First-principles data

* β-germanium telluride: r²SCAN arithmetic mean of the Voigt and Reuss shear moduli 45.59 GPa, modulus of elasticity (Hill average) 106.0 GPa, elastic constant C11 161.1 GPa, elastic constant C12 -2.08 GPa, elastic constant C44 30.22 GPa [lab value: GeTe (R3m): shear modulus 23.4 GPa (ultrasonic pulse-echo time of flight), Young's modulus 50.9 GPa (resonant ultrasound spectroscopy at room temperature)]
* GaHgS2 (space group No. 187): PET-OMAD-S+D3(BJ) (machine-learned potential) E_f -0.26 eV atom⁻¹
* WVO5 (space group No. 107): GGA-PBEsol (remark: without LO-TO splitting) highest-frequency Γ mode without LO–TO splitting 977 1/cm
* cesium nickel chloride (space group No. 166): GGA-PBEsol (remark: doubtful) magnetization M 0.18 μB per atom
* AlGa3Sb2As2 (space group No. 25), (100) biaxial strain, ε = +1%: PET-OMat-S (machine-learned potential) ΔE vs. the undeformed cell 1.747 meV per atom, mean biaxial stress (tension positive) 1.055 GPa
* rutile TiO2 (space group P42/mnm): SCAN calculated minimum direct band gap 2.173 eV [lab value: smallest direct gap 3.2 eV (rutile)]
* gallium(II) sulfide (space group No. 166), -3% [1-100] uniaxial strain, lateral dimensions fixed: HSE06@PBE calculated VBM–CBM gap 2.20 eV [lab value: GaS (3-layer polytype, R-3m): band gap 2.55 eV (film, room-temperature photoluminescence)]
* InGaPAs (space group R3m), +1% biaxial strain in the (0001) plane: GGA-PBEsol frequency of the lowest Γ-point optical mode (negative values denote imaginary frequencies) 53.32 1/cm
* Ni3FeSi2 (space group No. 164), under 3 GPa: GGA-PBE magnetization M 0.16 μB per atom
* AlTiO3 (space group No. 161): LDA length of lattice vector a 4.913 Å, lattice constant c 13.20 Å, mass density 4.436 g/cm3, average nearest-neighbour interatomic distance 1.880 Å
* Cu7InO4 (space group No. 10), (100) biaxial strain, ε = -1.5%: GGA-PBE length of lattice vector a 4.532 Å, cell parameter along the b axis 5.851 Å, lattice constant c 6.730 Å, mass density 5.884 g/cm3, average nearest-neighbour interatomic distance 1.915 Å, shortest Cu nearest-neighbour distance 1.855 Å
* ZrHfPb2O6 (space group No. 225): SevenNet-l3i5 (machine-learned potential) (remark: without LO-TO splitting) highest-frequency Γ mode without LO–TO splitting 808 1/cm
* SnGeSe4 (space group P-3m1), -2.4% uniaxial strain along [0001]: LDA volume 22.6 A^3/atom
* SbBAs2 (space group P-3m1): rev-vdW-DF2 volume 19.6 A^3/atom
* rock salt germanium selenide (space group No. 225): GGA-PBEsol volume 21.5 A^3/atom [lab value: GeSe (Pnma): volume 22.91 Å³/atom (diffraction)]
* antimony selenide, atomically thin sheet: optB88-vdW electron affinity 5.27 eV